DFT results

Calculations on niobium(V) oxide (C2/m) (uniaxial strain ε = +2% along [001]) with HSE12s yield a calculated direct gap Eg,dir of 4.416 eV. Measurements on unstrained Nb2O5 (orthorhombic T-phase, Pbam) find a band gap of 3.42 eV (powder, UV-vis spectroscopy).